First-principles data

- Be1 N1 Ti2 (space group Cmcm), (021) slab: DFT (PBEsol) workfunction 3.88 eV
- Ba3 S3 Se1 Sn1 (space group R3m): r2SCAN meta-GGA magnetic moment 0.00 μB per atom
- Ga1 Ge7 Nb1 Ti3 (space group Imm2), (001) slab: the study of adsorption in BEEF-vdW (on RPBE's structures) BEEF-vdW ensemble spread of the H* binding energy 0.08 eV, BEEF-vdW ensemble spread of the N* binding energy 0.31 eV, BEEF-vdW error estimate for the adsorption energy of hydrogen relative to that of nitrogen 0.27 eV
- Ir1 Mg1 Ta1 Zn1 (space group F-43m), (100) slab: r2SCAN meta-GGA workfunction 3.60 eV
- Na3Sr2NbO6 (space group Fddd): G0W0 with spin-orbit coupling calculated energy band gap 5.98 eV
- Ag1 Ba1 Te3 Y1 (space group Cmcm): r2SCAN meta-GGA volumetric mass density 6.04 g/cm^3, energy above the convex hull of competing phases -26 meV atom⁻¹, cohesion energy 4.13 eV per atom
- Cd7 Cl1 H1 O1 S6 Se2 Zn2 (space group P21/m): r2SCAN meta-GGA ε_elec from r2SCAN 5.24
- C5 Hf2 Mo3 (space group P63/mmc): r2SCAN meta-GGA magnetic moment 0.00 μB per atom
- Ga2S3 (space group C2221): DD-RSH-CAM with spin-orbit coupling calculated Eg^dir − Eg (DD-RSH-CAM) 0.00 eV
- Hf1 O4 Sn1 (space group Pnc2): r2SCAN+rVV10 compression modulus 193 GPa
- Cs1 Ge2 Pd1 Rb1 (space group P-1): DFT (PBEsol) magnetic moment 0.00 μB per atom
- Hf2 N5 Ta2 (space group C2/m): r2SCAN meta-GGA compression modulus 266 GPa
- ordered Sn0.1Si0.9 (space group P2/c): r2SCAN+rVV10 compression modulus 91 GPa
- AgBi2O2(PO4) (space group Pna21): r2SCAN+rVV10 formation energy -1.65 eV per atom
- O1 Sc5 (space group C2/c): r2SCAN meta-GGA elongation of the equilibrium crystal shape 1.03, flatness of the Wulff construction 1.04, fraction of the Wulff shape covered by the predominant {hkl} family 17 %, average surface energy γ_avg of the Wulff particle 1.25 J/m^2, ΔEf (5 nm particle) -0.781 eV per atom, particle sphericity from the Wulff construction 0.96
- M'-type YTaO4: HSE06 hybrid DFT calculated Eg^dir 6.15 eV, volumetric mass density 7.53 g/cm^3, energy above the convex hull of competing phases -61 meV atom⁻¹; vs experiment: YTaO4 (C2/c): band gap 5.0 eV (transmittance); YTaO4 (M' monoclinic, P2/c): density 7.55 g/cm³ (lightly doped phosphor)